Compound  Symmetry  System  observed  Method  Remark  Result
BNaPt₃  P6/mmm, No. 191  -  -  r2SCAN+SOC  -  E_f -0.47 eV per atom
Rb3AuCl2  Immm  -  -  HSE06 hybrid DFT  -  theoretical density 3.663 g/cm³; average nearest-neighbor distance ⟨d_NN⟩ 3.336 Å; a 4.785 Å; b lattice parameter 6.832 Å; cell parameter along the c axis 14.54 Å; average of the 6 shortest interatomic distances from the Cl site 3.372 Å
anatase TiO2  I41/amd  -  TiO2 (I41/amd): thermal conductivity = 4.3 W/(m K) (film, 345 nm, along c, 295 K, time-domain thermoreflectance)  DFT (PBEsol)  doubtful  lattice contribution to the c-axis thermal conductivity at 300 K 6.067 W m⁻¹ K⁻¹
ordered Na₀.₅Li₀.₅BeAs  P3̄m1, No. 164  -  -  DFT (PBEsol)  -  calculated E_g^dir 1.856 eV
TiZnZr  I4mm, No. 107  -  -  PET-OMat-S (machine-learned potential)  -  E_f -0.16 eV per atom
Cs₂F₆InLi  P3̄m1, No. 164  -  -  r2SCAN+D3(BJ)  -  E_f -3.01 eV per atom
white P  P1̄, No. 2  at 1 GPa  P (fibrous red phosphorus, P-1) at ambient pressure: band gap = 1.9 eV  DD-r2SCANH  -  calculated E_g 3.84 eV
As₂F₂H₄Sn  C2/m, No. 12  -  -  HSE06+D3(BJ)  without LO-TO splitting  highest-frequency Γ mode without LO–TO splitting 2333 cm^-1